{"compound": "tetragonal BaTiO3", "system": "+3% biaxial strain in the (100) plane", "observed": "unstrained BaTiO3 (P4mm): band gap 3.1 eV (single crystal)", "method": "DFT-LDA", "calculated band-gap energy [eV]": 1.74}
{"compound": "B1 YN", "method": "SevenNet-l3i5 (machine-learned potential)", "isotropic shear modulus μ (Hill approximation) [GPa]": 106.0, "Young's modulus (Voigt–Reuss–Hill average) [GPa]": 258.9, "elastic constant C11 [GPa]": 285.4, "elastic constant C12 [GPa]": 90.14, "elastic constant C44 [GPa]": 111.9, "isotropic Poisson ratio (VRH)": 0.222}
{"compound": "ilmenite CdSnO3", "space_group": "No. 148", "method": "DFT-LDA", "average volume per atom [Å3/atom]": 12.7}
{"compound": "ordered Al0.75In0.25", "space_group": "No. 221", "system": "+1.5% biaxial strain in the (111) plane, other dimensions held", "method": "DFT-LDA", "calculated band-gap energy [eV]": 0.00}
{"compound": "SnCdSe2", "space_group": "No. 123", "system": "-1.2% uniaxial strain along [001]", "method": "MS2", "remark": "doubtful", "Fermi velocity averaged over the Fermi surface [10⁵ m/s]": 6.926}
{"compound": "Sn2CSi5", "space_group": "No. 35", "method": "MACE-MPA-0 (machine-learned potential)", "bulk modulus K [GPa]": 66}
{"compound": "wurtzite AlAs", "system": "+1.5% biaxial strain in the (0001) plane", "observed": "unstrained AlAs (F-43m): electronic permittivity 8.16; unstrained AlAs (zincblende, F-43m): refractive index 3.178 (300 K)", "method": "DFT (PBEsol)", "lowest optical phonon frequency at Γ (imaginary shown as negative) [cm^-1]": 67.85, "average high-frequency dielectric constant": 9.654, "zero-frequency electronic refractive index (directional average)": 3.107}
{"compound": "Ni4CuAl5", "space_group": "No. 83", "method": "DFT (PBEsol)", "average volume per atom [Å3/atom]": 11.9}